Calculated properties

Formula	Symmetry	System	Theory	Remark	Result	experimental value
fluorite MgF2	-	[110] axis strained uniaxially by -3%	rSCAN	without LO-TO splitting	highest Γ-point phonon frequency 420 cm-1	unstrained MgF2 (P42/mnm): highest zone-centre phonon 515 cm⁻¹ (polarized Raman scattering at room temperature)
Mn6InSnC2	P4/mmm, #123	-	SevenNet-0 (machine-learned potential)	-	V/N 12.0 Å³/atom	-
PbSiGe2	R3m, #160	-	optB88-vdW	-	calculated bandgap 0.00 eV	-
In3AlB2N6	Cm	on the lattice of Ga3AlB2N6	rev-vdW-DF2	doubtful: the gap is so narrow that the bands may be crossed or inverted	calculated bandgap 0.02 eV	-
HfMoO5	Pmn21, #31	at a pressure of 2 GPa	PBE	-	V/N 14.4 Å³/atom	-
RhCo	R-3m, #166	[0001] axis strained uniaxially by +1.6%	PBEsol	-	mean transverse normal strain -0.271 %	-
B2NP	R3m, #160	under biaxial strain of +1% in the (0001) plane	SevenNet-0 (machine-learned potential)	without LO-TO splitting	highest Γ-point phonon frequency 919 cm-1	-
ordered Sn0.75Ge0.25Se	Pm, #6	+1% biaxial strain in (001), no Poisson relaxation	optB88-vdW	-	hole effective mass (harmonic mean over directions) 0.433 mₑ; strain-induced change in total energy 1.433 meV atom⁻¹; ⟨σ∥⟩ (tension positive) 0.792 GPa	-
ordered Sr0.5Ca0.5H2	Pmn21, #31	-	PBE	doubtful	hole effective mass (harmonic mean over directions) 2.683 mₑ	-
Zr3RuN4	P-6m2, #187	-	r²SCAN	-	density of states within about 0.2 eV of the Fermi energy 0.497 states/eV per atom	-
Sc2InGaN4	P3m1, #156	P3m1 chemical order, 20% hetero-pairs	PET-OMat-S (machine-learned potential)	-	V/N 14.3 Å³/atom	-
CuAu-ordered Ga2SbAs	P-4m2	+0.5% biaxial strain in the (001) plane	PBE	-	V/N 27.0 Å³/atom	-
ZnGa2S4	-	2D form	PBE+D3	-	IP 5.14 eV	-
Sn5Ge4Pb	R3m, #160	-	GFN1-xTB (tight binding)	-	bulk elastic modulus 54 GPa	-
Cs3LuCl3Br3	R3m	-	RPBE	-	calculated minimum direct energy gap 4.714 eV	-
Hg6SSe4Te	P3m1, #156	-	LDA	doubtful: it includes the strain energy of another functional's geometry	formation enthalpy -0.16 eV/atom	-
TaNbO5	P21/m	+3% biaxial strain in the (001) plane	PET-OMAD-S (machine-learned potential)	-	V/N 14.3 Å³/atom	-
VSe2	-	sheet, +0.5% uniaxial strain along a shortest lattice vector	PBE	not the ground state; doubtful	density of states within about 0.2 eV of the Fermi energy 0.480 states/eV per atom; degree of spin polarisation around EF -13.89 %; maximum atom-resolved spin moment 0.758 μB	-
GeSi2O6	C222	-0.75% biaxial strain in the (001) plane	PBEsol	doubtful	shortest center-to-vertex distance in the Ge coordination polyhedron 1.729 Å; maximum first-shell bond length around germanium 1.729 Å	-
Ti3Ag	Pm-3m, #221	under biaxial strain of -2% in the (001) plane	r²SCAN	-	calculated bandgap 0.00 eV	-
In4NPAs2	Pm, #6	[010] axis strained uniaxially by +2.4%	PBEsol+D3	-	strain-induced change in total energy 3.417 meV atom⁻¹; uniaxial stress σ (positive in tension) 1.873 GPa	-
cadmoselite (CdSe)	-	-	revPBE+D3(BJ)	-	V/N 28.4 Å³/atom	volume 28.05 Å³/atom (diffraction)
CdI2-type HfS2	-	under biaxial strain of -0.5% in the (0001) plane	r²SCAN	-	calculated bandgap 1.13 eV	unstrained HfS2 (P-3m1): band gap 1.9 eV
RuAl2	I4/mmm, #139	at a pressure of 12 GPa	revPBE	-	calculated bandgap 0.00 eV	RuAl2 (Fddd) at ambient pressure: band gap 0.3 eV (polycrystal, 95% dense, Arrhenius fit of resistivity above 500 K)